Simulation summary

We ran DFT-PBE on tetragonal TiTaN in P4/nmm, #129 ((100)-plane biaxial strain: +1%) and found that its density of states within about 0.2 eV of the Fermi level is 0.969 states/eV per atom.
When rhombohedral SnFe2BaO6 in R3, #146 is calculated with DFT-PBE, the magnetic moment is 0.00 μB per atom.
We ran DFT-PBE on B6P in R-3m (+1% uniaxial strain along [0001], other dimensions held) and found that its energy relative to the unstrained cell is 1.052 meV/atom and its uniaxial stress, positive in tension is 3.974 GPa.
When Mg (P63/mmc) is measured, the volume is 23.24 Å³/atom (diffraction). When alpha-Mg is calculated with DFT-PBEsol, the volume is 22.5 Å³ per atom.
When monoclinic BiAlCo2 in P21, #4 (-0.5% uniaxial strain parallel to [010]) is calculated with DFT-PBE (remark: doubtful), the density of states within about 0.2 eV of the Fermi level is 0.588 states/eV per atom.
When trigonal Cd3SSeTe in P3m1, #156 is calculated with PET-OMAD-S (machine-learned potential), the bulk modulus is 49 GPa.
We ran DFT-PBE on Ga4PN3 in P-43m and found that its volume is 13.8 Å³ per atom.
We ran DFT (LDA) on cubic MnLiCs2C6N6 in Fm-3m, #225 (-3% uniaxial strain parallel to [110]) and found that its theoretical band gap is 0.00 eV.
When hexagonal Al4B4N4As3P in P-6m2, #187 ((0001)-plane biaxial strain: +4.5%) is calculated with r2SCAN+D3(BJ)-ATM, the energy relative to the unstrained cell is 98.09 meV/atom and the mean in-plane stress, positive in tension is 20.18 GPa.
We ran DFT-PBE on orthorhombic ZrHfCr2N4 in Cmmm, #65 ((001)-plane biaxial strain: -1.5%) and found that its density of states within about 0.2 eV of the Fermi level is 0.353 states/eV per atom, its spin polarisation near the Fermi level is 15.86 %, its largest spin moment on one atom is 2.699 μB, its energy relative to the unstrained cell is 8.191 meV/atom and its mean in-plane stress, positive in tension is -8.119 GPa.
Measurements on unstrained Se (P3121) find a volume of 26.10 Å³/atom (diffraction). When trigonal Se in P3121 (-1% uniaxial strain along [11-20]) is calculated with r2SCAN+D3(BJ), the volume is 26.9 Å³ per atom.
We ran DFT-PBE on orthorhombic ZnCdCa in Ima2, #46 and found that its lattice constant a is 4.785 Å, its lattice constant b is 8.019 Å, its lattice constant c is 7.547 Å, its density is 4.997 g/cm³, its mean distance to the nearest neighbour is 2.870 Å and its shortest distance from Cd to its first shell of neighbours is 2.768 Å.